First-principles data

Hf<sub>2</sub>TiN<sub>3</sub> in I4/mmm, tetragonal | DFT-PBEsol | bulk resistivity at room temperature 20.8 μΩ·cm
Mo<sub>3</sub>TeS<sub>8</sub> in R-3m, rhombohedral | r²SCAN+rVV10 | magnetization M 0.33 Bohr magnetons per atom
Na2LiPb in F-43m | r²SCAN+rVV10 | calculated VBM–CBM gap 0.00 eV
eta-AuSn<sub>4</sub> in Ccce, orthorhombic, ε = +1.6% along [001], all other strain components zero | DFT-r2SCAN | density of states N(E) averaged over approximately E<sub>F</sub> ± 0.2 eV 0.411 states/eV per atom | E<sub>strained</sub> − E<sub>unstrained</sub> 2.125 meV per atom | axial stress under uniaxial loading (tensile positive) 1.559 GPa
InAl<sub>3</sub>AsSb<sub>3</sub> in Cm, monoclinic | TASK | average electron effective mass 0.23 m₀
BaAu<sub>5</sub> in P6/mmm, hexagonal | DFT-r2SCAN | cell volume per atom 22.3 A^3/atom; vs measured: volume = 21.23 Å³/atom (diffraction)
La<sub>2</sub>YGe in P4/mmm, tetragonal | DFT-PBEsol (remark: without LO-TO splitting) | ω<sub>max</sub>(Γ) 170 cm⁻¹
SrAu<sub>6</sub>F<sub>8</sub> in R-3, rhombohedral | PET-MAD-S 1.6 (machine-learned potential) | cell volume per atom 16.0 A^3/atom
ordered GaSe<sub>0.75</sub>S<sub>1.25</sub> in P1, triclinic, -2.4% equibiaxial strain in (001) | DFT-PBEsol (remark: doubtful) | static ε<sub>r</sub> 12.9
Ca<sub>3</sub>WO<sub>6</sub> in C2/m, monoclinic | DFT-HSE06 | mean Ca–neighbor distance (5 nearest neighbors) 2.348 Å
TiW in P4/nmm | DFT-r2SCAN | θ<sub>D</sub>^el 318.5 K
TiVSi in P4/nmm, tetragonal, +2% strain applied along the [100] axis | DFT-PBEsol (remark: without LO-TO splitting) | ω<sub>max</sub>(Γ) 414 cm⁻¹
MgCdSi<sub>2</sub>As<sub>4</sub> in I-4, tetragonal | DFT-HSE06 | unit-cell parameter a 5.914 Å | c-axis lattice parameter 10.84 Å | mass per unit volume 4.316 g/cc | average nearest-neighbor distance 2.430 Å | mean As–neighbor distance (4 nearest neighbors) 2.498 Å
Ga<sub>2</sub>AlBN<sub>4</sub> in P-42m, tetragonal | GW (G0W0@r²SCAN) | calculated VBM–CBM gap 4.42 eV
Cd<sub>5</sub>S<sub>2</sub>Se<sub>2</sub>Te in I-4m2, tetragonal | DFT-PBEsol | cell volume per atom 27.8 A^3/atom
wurtzite InSb in P63mc, -1.5% biaxial strain in the (0001) plane | DFT-PBEsol | cell volume per atom 33.9 A^3/atom; vs measured: unstrained InSb (F-43m): volume = 34.12 Å³/atom (diffraction)